Formula & Space group & Method & Remark & Atomic volume [Å^3/atom] & measured \\
\hline
Ti4AuGaC2 & P-6m2 & DFT (PBEsol) & - & 13.4 & - \\
D0a NbPt3 & - & DFT (r2SCAN) & - & 15.6 & NbPt3 (P21/m): volume 15.35 Å³/atom (diffraction) \\
SrAuP & Immm & PET-OMat-S (machine-learned potential) & - & 23.8 & - \\
Ta4AgAu & P1 & EAM (force field) & doubtful: it relaxed to a cell whose proportions differ from the given one's by over 8% & 18.3 & - \\
TiNbRuAl5 & P4/mmm & DFT (PBEsol) & - & 15.1 & - \\
CaYLuO4 & Cmc21 & MACE-MPA-0 (machine-learned potential) & - & 13.9 & - \\
K2TlBr3 & Immm & hybrid DFT (HSE06) & - & 37.6 & - \\
InAu3Sb & Pmmn & DFT (r2SCAN) & - & 21.4 & - \\